Simulation summary

[r2SCAN+rVV10] MgTe2 (Pnnm, #58): static permittivity that screens a point charge = 12.1
[hybrid DFT (HSE06)] SrCaGaPN4 (I-4): energy of formation = -0.9 eV per atom
[hybrid DFT (HSE06)] F8InTa (Cmmm, #65): calculated band gap = 6.2 eV
[DFT (r2SCAN)] O7Re2 (P21/m, #11): volume = 15 Å³ per atom [measured: O7Re2 (P212121): volume 14.38 Å³/atom (diffraction)]
[r2SCAN+rVV10] Hf3MnSe7 (P-3, #147): volume = 24 Å³ per atom
[DFT (r2SCAN)] Bi3LaO6 (Ia-3, #206): energy of formation = -1.8 eV per atom
[DFT (r2SCAN)] NNa2Rh (Immm, #71): net moment = 0.0 μB per atom
[hybrid DFT (HSE06)] Ba3Bi4Br12Sr9 (R-3m, #166): calculated least direct gap = 1.95 eV, calculated band gap with spin-orbit coupling = 1.47 eV, density = 4.36 g/cm³, energy above competing phases = 41 meV/atom